First-principles data

At the r²SCAN level, monoclinic NiFeSb₄ (P2₁/c) shows a max. atomic moment of 1.53 Bohr magnetons, a μ_0M of 0.00 T, an absolute spin polarisation at the Fermi level of 0.00 % and a lowest energy among non-FM spin configurations, referenced to FM of -62 meV per magnetic atom.
According to r2SCAN+rVV10, K2Ca3Br8 (C2/m) has an E_f of -2.21 eV per atom.
At the r²SCAN level, cubic ZnCd₂ (Fm-3m) shows a net magnetic moment μ of 0.00 μ_B/atom.
At the r²SCAN level, monoclinic Ti₄CN (P2₁/c) shows a net magnetic moment μ of 0.00 μ_B/atom.
According to r2SCAN+rVV10, cyclodecasulfur (S) (C2/c) has a shear modulus of 5 GPa and a Young's modulus of 12 GPa. When S (Fddd) is measured, the Young's modulus is 19.5 GPa. When S (orthorhombic, Fddd) is measured, the shear modulus is 5.3 GPa (single crystal, 298 K, isotropic average).
At the r²SCAN level, rhombohedral Ba₂NF (R-3m) shows a net magnetic moment μ of 0.00 μ_B/atom.
At the r²SCAN level, β-Ga2O3 (C2/m) shows a bulk modulus K of 182 GPa. When it is measured, the bulk modulus is 182.6 GPa (single crystal, resonant ultrasound spectroscopy).
At the the RPA on formation and cohesion (on r2SCAN's orbitals) level, rhombohedral Pd₃Mg₄ (R-3) shows a cohesive energy E_coh from ACFDT-RPA of 2.94 eV per atom and a RPA formation energy of -0.62 eV per atom.
According to r2SCAN+U, hexagonal V₃Zn₂O₈ (P6₃mc) has an atomic volume of 10.5 Å³ per atom.
At the AFQMC on cohesion (against r2SCAN) level, tetragonal Be₂BaP₂ (I4/mmm) shows a change in cohesive energy on going from DFT to auxiliary-field QMC of -0.06 eV per atom.
According to r²SCAN, Mn₂Ta Laves phase has an atomic volume of 14.2 Å³ per atom. Measurements on it find a volume of 13.26 Å³/atom (diffraction).
According to r²SCAN, rhombohedral Ga₂CoFe₅ (R3m) has an E_f of -0.10 eV per atom.
According to GGA-PBEsol, PbTi₂C MAX phase has a bulk modulus K of 132 GPa.
According to PBEsol+DMFT at 300 K with a fixed double counting, Ta2Mn3Ru (P63/mmc) (double counting: fixed, bands: pbesol, kelvin: 300) has a spectral weight on magnetic ions normalised to the total at the poorer edge of the DMFT energy gap, assigned 0 if there is no gap or a broad band sets it of 0.00 %.
According to r²SCAN, the (001) surface of Y2OsGa3 (Cm) has a γ_surf of 1.00 J/m².
At the r²SCAN level, hexagonal Co₇W(0001) (P-6m2) shows a γ_surf of 2.35 J/m².
At the r²SCAN level, Sr2Ga2O5 (Pbca) shows a ρ of 5.08 g cm⁻³, a ΔE vs. competing phases of -1 meV atom⁻¹ and a cohesive energy E_c of 5.20 eV per atom.
According to r²SCAN, cubic BiLiCs₂F₆ (Fm-3m) has an atomic volume of 17.6 Å³ per atom.
At the HSE level, tetragonal Sn₄Ni₁₅Zr (P4/mmm) shows a theoretical energy gap of 0.00 eV.
At the r2SCAN+rVV10 level, Fe3CoGa (Cm) shows a net magnetic moment μ of 1.90 μ_B/atom.
According to r²SCAN, orthorhombic Y₅AsSe₄ (Immm) has a bulk modulus K of 84 GPa.
At the revTPSS level, orthorhombic AlCu₃ (Pmmn) shows a ρ of 7.58 g cm⁻³ and a D(E_F) of 0.33 per eV per atom.
At the r²SCAN level, orthorhombic Ni₃B(301) (Pnma) (NM calculation) shows a γ_surf of 2.71 J/m².
According to rev-vdW-DF2, rhombohedral CdCl₂ (R-3m) has an atomic volume of 25.0 Å³ per atom. Measurements on it find a volume of 24.94 Å³/atom (diffraction).
At the r²SCAN level, orthorhombic NiNdO₃ shows a ρ of 7.56 g cm⁻³, a ΔE vs. competing phases of -68 meV atom⁻¹ and a D(E_F) of 0.11 per eV per atom.
At the r²SCAN level, the (110) surface of Zr4TaAl3 (I4/mcm) shows a work function Φ of 4.10 eV.
According to r2SCAN+U, spinel Ni₂GeO₄ has an atomic volume of 10.0 Å³ per atom.
According to r2SCAN with spin-orbit coupling, tetragonal OsTi₁₀Sb₅ (I422) has a r2SCAN mean spin splitting at E_F of 20 meV.
At the r²SCAN level, hexagonal MoN (P6₃/mmc) shows an atomic volume of 10.0 Å³ per atom. When MoN (P63mc) is measured, the volume is 10.01 Å³/atom (diffraction).
At the r²SCAN level, tetragonal Hg₃CuPd₄ (P4/mmm) shows a ρ of 13.81 g cm⁻³, a ΔE vs. competing phases of -3 meV atom⁻¹, a cohesive energy E_c of 2.91 eV per atom and a D(E_F) of 0.25 per eV per atom.
At the derived from diffusion Monte Carlo on cohesion (with LDA's fixed nodes) and from the RPA on formation and cohesion (on r2SCAN's orbitals) level, orthorhombic AlSiCN (Pmc2₁) shows a cohesive-energy deficit in the random-phase approximation (RPA) of 0.29 eV per atom.
At the r2SCAN+rVV10 level, trigonal VAl₂Te₄ (P-3m1) shows a net magnetic moment μ of 0.00 μ_B/atom.